Simulation summary

- PtS (P4₂/m, #84), +1.5% (001) biaxial strain, out-of-plane dimension fixed: HSE06 hybrid DFT calculated smallest direct gap 1.242 eV, energy relative to the unstrained cell 8.240 meV/atom, mean in-plane stress, positive in tension 4.985 GPa; vs expt.: unstrained PtS (P42/mmc): optical gap 1.4 eV (at an unstated temperature, by diffuse reflectance)
- φ-AgIn2 (I4/mcm): r2SCAN meta-GGA density 8.323 g/cm³, mean distance to the nearest neighbour 2.930 Å
- KMgAs (P4/nmm): PET-OMAD-S (machine-learned potential) volume 26.3 Å³/atom
- Al4AsSb3 (Amm2): TASK mean electron mass 0.21 m_e
- RhSn2 (I4/mcm), -1% biaxial strain in the (001) plane: HISS (remark: without LO-TO splitting) top optical phonon 244 cm-1
- TiAu₃ (Pm3̄m, #221): r2SCAN meta-GGA density of states within about 0.2 eV of the Fermi level 0.886 states/eV per atom, mean Fermi velocity 3.695 10⁵ m/s, spin polarisation near the Fermi level 45.93 %
- LaPt₄Al₃ (R3̄m, #166), biaxially strained by +2.25% in the (112̄0) plane: DFT (PBEsol) density of states within about 0.2 eV of the Fermi level 0.282 states/eV per atom, energy relative to the unstrained cell 10.96 meV/atom, mean in-plane stress, positive in tension 4.340 GPa
- ordered Ga₀.₇₅Al₀.₂₅P₀.₂₅As₀.₇₅ (Pmm2, #25), biaxially strained by -3% in the (001) plane: GFN1-xTB (tight binding) energy relative to the unstrained cell 12.36 meV/atom, mean in-plane stress, positive in tension -3.029 GPa
- Sn₃Zn₂SeSTe₃ (Cm, #8), same cell size and shape as Pb₃Zn₂SeSTe₃: HSE06 hybrid DFT calculated band gap 1.05 eV
- half-Heusler LiAlSn: DFT-LDA volume 21.0 Å³/atom
- ordered In₀.₄Al₀.₆P₀.₆As₀.₄ (R3m, #160), same cell size and shape as In₂Ga₃P₃As₂: rev-vdW-DF2 calculated band gap 0.90 eV
- Ag₂CdSiSe₄ (I4̄2m, #121), +1% strain along [001], no Poisson relaxation: SevenNet-l3i5+D3(BJ) (machine-learned potential) (remark: without LO-TO splitting) top optical phonon 405 cm-1